Computed values

Task: estimate the DFT (PBEsol) result for monoclinic hafnium dioxide (external pressure of 3 GPa).
Answer: unit-cell parameter a 5.041 Å, length of lattice vector b 5.154 Å, cell parameter along the c axis 5.195 Å, ρ 10.50 g cm⁻³, mean nearest-neighbour (NN) spacing 2.059 Å and shortest O–neighbor distance in the first coordination shell 2.030 Å
Experiment gives HfO2 (P21/c) a = 5.117, b = 5.175, c = 5.291 Å (on the paper's own axes). Experiment gives HfO2 (monoclinic, baddeleyite type, P21/c) at ambient pressure a density of 10.108 g/cm³ (298 K, X-ray density).

Task: estimate the DFT-LDA result for Fe3CoPdNi (P4mm).
Answer: ρ 9.521 g cm⁻³, mean nearest-neighbour (NN) spacing 2.422 Å, unit-cell parameter a 2.933 Å, cell parameter along the c axis 7.936 Å and mean distance between the palladium site and the 14 closest atoms 2.700 Å